Calculated properties

GGA-PBE gives a 2D sheet of SnSe$_{2}$ a unit-cell edge length a of 3.862 Å, a mean nearest-neighbor separation of 2.741 Å and a vertical distance between the top and bottom atoms of 3.189 Å.
PBE+U predicts that PbCr4O9 [P2/c] has a unit-cell edge length a of 7.507 Å, a lattice parameter b of 5.024 Å, a c of 10.46 Å and a cell angle beta (conventional cell) of 129.6 °.
PBE+D3(BJ) predicts that In3TeSeS [Cm, monoclinic] has a unit-cell edge length a of 20.45 Å, a lattice parameter b of 4.080 Å, a c of 9.865 Å, a mass per unit volume of 5.258 g/cm3, a mean nearest-neighbor separation of 2.645 Å and a cell angle beta (conventional cell) of 116.5 °.
GGA-PBEsol predicts that Zn4S2SeTe [P3m1] has a unit-cell edge length a of 3.962 Å, a c of 13.00 Å, a mass per unit volume of 5.001 g/cm3 and a mean nearest-neighbor separation of 2.374 Å.
PBE+U gives SrNi$_{2}$Mn$_{2}$O$_{8}$ [R$\bar{3}$, no. 148] a unit-cell edge length a of 5.006 Å and a c of 21.59 Å.
r²SCAN predicts that YSc$_{5}$N$_{6}$ [Pmmm, no. 47] has a unit-cell edge length a of 3.233 Å, a lattice parameter b of 4.591 Å, a c of 9.721 Å, a mass per unit volume of 4.578 g/cm3, a mean nearest-neighbor separation of 2.260 Å and a smallest first-neighbour distance of yttrium of 2.296 Å.
GGA-PBEsol predicts that ordered Na$_{0.5}$Li$_{0.5}$H [P4/mmm, no. 123] (+2% biaxial strain in the (001) plane) has a unit-cell edge length a of 3.220 Å, a c of 4.411 Å, a mass per unit volume of 1.160 g/cm3, a mean nearest-neighbor separation of 2.206 Å, a smallest first-neighbour distance of hydrogen of 2.206 Å and a maximum first-shell H–neighbour separation r$_{max}$ of 2.277 Å.
GGA-PBEsol gives wurtzite Si$_{0.5}$Ge$_{0.5}$ a unit-cell edge length a of 3.913 Å, a c of 6.460 Å, a mass per unit volume of 3.905 g/cm3 and a mean nearest-neighbor separation of 2.401 Å.
r²SCAN predicts that CaPbHf$_{2}$O$_{6}$ [Amm2, no. 38] (at 10 GPa) has a unit-cell edge length a of 4.067 Å, a lattice parameter b of 7.905 Å, a c of 7.914 Å, a mass per unit volume of 9.139 g/cm3, a mean nearest-neighbor separation of 2.118 Å and a smallest first-neighbour distance of hafnium of 2.013 Å.
PBE+D3(BJ) predicts that Pt$_{3}$SSe$_{5}$ [P3m1, no. 156] (-1% uniaxial strain along [11-20]) has a unit-cell edge length a of 3.740 Å, a c of 14.41 Å, a mass per unit volume of 9.695 g/cm3, a mean nearest-neighbor separation of 2.496 Å, a smallest first-neighbour distance of selenium of 2.504 Å and a maximum first-shell Se–neighbour separation r$_{max}$ of 2.522 Å.
r²SCAN predicts that PtAgCuAl [Pmmm, no. 47] (+0.8% uniaxial strain along [010]) has a unit-cell edge length a of 3.526 Å, a lattice parameter b of 3.930 Å, a c of 4.159 Å, a mass per unit volume of 11.34 g/cm3, a mean nearest-neighbor separation of 2.640 Å and a smallest first-neighbour distance of platinum of 2.640 Å.
GGA-PBEsol gives K2TaNbO6 [P4/mmm] (+2% biaxial strain in the (001) plane) a unit-cell edge length a of 4.067 Å, a c of 7.924 Å, a mass per unit volume of 5.676 g/cm3, a mean nearest-neighbor separation of 2.172 Å, a smallest first-neighbour distance of niobium of 1.978 Å and a maximum first-shell Nb–neighbour separation r$_{max}$ of 2.034 Å.
PBE+D3(BJ) gives ordered W$_{0.5}$Mo$_{0.5}$Se$_{2}$ [P$\bar{6}$m2, no. 187] (-2.25% uniaxial strain along [0001]) a unit-cell edge length a of 3.285 Å, a c of 12.47 Å, a mass per unit volume of 8.489 g/cm3, a mean nearest-neighbor separation of 2.529 Å, a smallest first-neighbour distance of molybdenum of 2.525 Å and a maximum first-shell Mo–neighbour separation r$_{max}$ of 2.525 Å.
PBE+U gives KMnTa$_{2}$O$_{7}$ [Pmc2$_{1}$, no. 26] a unit-cell edge length a of 11.06 Å, a lattice parameter b of 5.094 Å and a c of 5.336 Å.
PBE+D3(BJ) gives P-AuBr (-1.2% biaxial strain in the (001) plane) a unit-cell edge length a of 4.155 Å, a c of 12.53 Å, a mass per unit volume of 8.500 g/cm3, a mean nearest-neighbor separation of 2.492 Å, a smallest first-neighbour distance of bromine of 2.492 Å and a maximum first-shell Br–neighbour separation r$_{max}$ of 2.492 Å. In the lab, unstrained AuBr (P42/ncm) shows a = 4.296, c = 12.146 Å (diffraction). In the lab, unstrained AuBr (phase not stated) shows a density of 7.9 g/cm³.
PBE+D3(BJ) predicts that NbW$_{3}$S$_{7}$Se [Pm, no. 6] (+1% biaxial strain in the (001) plane) has a unit-cell edge length a of 5.614 Å, a lattice parameter b of 3.239 Å, a c of 12.03 Å, a mass per unit volume of 7.195 g/cm3, a mean nearest-neighbor separation of 2.428 Å and a smallest first-neighbour distance of tungsten of 2.409 Å.
GGA-PBE predicts that InCuO [Aem2] (-2% uniaxial strain along [100]) has a unit-cell edge length a of 10.36 Å, a lattice parameter b of 6.583 Å, a c of 6.263 Å, a mass per unit volume of 6.044 g/cm3, a mean nearest-neighbor separation of 2.016 Å and a smallest first-neighbour distance of indium of 2.154 Å.
LDA predicts that Mg2ZnO3 [P3m1] (+1.6% biaxial strain in the (0001) plane) has a unit-cell edge length a of 3.290 Å, a c of 14.78 Å, a mass per unit volume of 3.883 g/cm3, a mean nearest-neighbor separation of 1.961 Å, a smallest first-neighbour distance of oxygen of 1.952 Å and a maximum first-shell O–neighbour separation r$_{max}$ of 1.991 Å.
GGA-PBEsol predicts that FeZn$_{13}$ [C2/m, no. 12] has a unit-cell edge length a of 10.57 Å, a lattice parameter b of 7.431 Å, a c of 4.982 Å, a mass per unit volume of 7.826 g/cm3, a mean nearest-neighbor separation of 2.520 Å and a cell angle beta (conventional cell) of 100.9 °. In experiments on FeZn13 (C2/m), a = 10.862, b = 7.608, c = 5.061 Å (X-ray diffraction, on the paper's own axes) and the density is 7.18 g/cm³ (monoclinic).
rev-vdW-DF2 gives ordered GeS$_{0.5}$Se$_{0.5}$ [Pmn2$_{1}$, no. 31] (-0.8% biaxial strain in the (010) plane) a unit-cell edge length a of 3.759 Å, a lattice parameter b of 10.85 Å, a c of 4.318 Å, a mass per unit volume of 4.835 g/cm3, a mean nearest-neighbor separation of 2.510 Å and a smallest first-neighbour distance of sulfur of 2.445 Å.
GGA-PBE gives ordered Sc$_{0.75}$In$_{0.25}$N [Pm$\bar{3}$m, no. 221] a unit-cell edge length a of 4.572 Å, a mass per unit volume of 5.313 g/cm3, a mean nearest-neighbor separation of 2.286 Å, a smallest first-neighbour distance of scandium of 2.286 Å and a maximum first-shell Sc–neighbour separation r$_{max}$ of 2.286 Å.
GGA-PBEsol gives PbSnHfTiO$_{6}$ [F$\bar{4}$3m, no. 216] a unit-cell edge length a of 8.006 Å, a mass per unit volume of 8.391 g/cm3 and a mean nearest-neighbor separation of 2.136 Å.
GGA-PBEsol predicts that CoPt$_{2}$Cu$_{2}$ [R3m, no. 160] has a unit-cell edge length a of 2.665 Å, a c of 31.56 Å, a mass per unit volume of 14.79 g/cm3, a mean nearest-neighbor separation of 2.572 Å, a smallest first-neighbour distance of platinum of 2.594 Å and a maximum first-shell Pt–neighbour separation r$_{max}$ of 2.665 Å.
GGA-PBE gives sulvanite-type Cu3TaS4 [P-43m] a unit-cell edge length a of 5.556 Å, a mass per unit volume of 4.840 g/cm3 and a mean nearest-neighbor separation of 2.341 Å. When it is measured, a = 5.514 Å (powder).